DFT (PBEsol) run on 2H-GaP, +1.6% axial strain in the [11-20] direction finished: lattice parameter a = 3.832 Å, c-axis lattice parameter = 6.301 Å, crystal density = 4.130 g/cm3, average nearest-neighbor distance = 2.352 Å, shortest P–X distance (X in the first shell) = 2.352 Å, longest center-to-vertex distance in the P coordination polyhedron = 2.364 Å; vs observed: GaP (P63mc): a = 3.842, c = 6.335 Å (nanostructure, synchrotron X-ray diffraction); unstrained GaP (cubic -43m, F-43m): density 4130 kg/m³
PET-OMAD-S (machine-learned potential) run on Ag-Zn-Sn compound Ag3Zn3Sn2 in Pmm2, #25 finished: Voigt–Reuss–Hill shear modulus = 13.40 GPa, E_Hill = 37.92 GPa
revPBE run on LaLuO3 in P3m1 finished: heat of formation = -3.20 eV atom⁻¹
DFT (PBEsol) run on GeSb2S4, free-standing 2D crystal (remark: doubtful: the gap is so narrow that the bands may be crossed or inverted) finished: theoretical band-gap energy = 0.06 eV
GFN1-xTB (tight binding) run on Co3NiSi8 in I4/mmm, +2.25% biaxial strain in the (001) plane finished: strain energy per atom = 6.346 meV/atom, mean biaxial stress (tension positive) = 3.146 GPa
DFT (PBE) run on cadmium cobalt oxide (CdCo3O4) in Pm, #6 (remark: not the ground state) finished: N(E) within ~0.2 eV of E_F = 0.557 states/eV per atom, spin polarisation near the Fermi level = -94.83 %, highest spin magnetic moment among all atomic sites = 2.606 μB
PBE+D3(BJ) run on ordered SnS1.5Se0.5 in P2_1/m, #11, ε_biax = -2.25% in the (001) plane finished: lattice parameter a = 6.277 Å, cell parameter along the b axis = 3.629 Å, c-axis lattice parameter = 11.96 Å, crystal density = 5.030 g/cm3, average nearest-neighbor distance = 2.585 Å, shortest Se–X distance (X in the first shell) = 2.677 Å
DFT (PBE) run on Sr2MgWO6 in I4/m, -1% biaxial strain in the (001) plane finished: volume = 12.6 Å^3/atom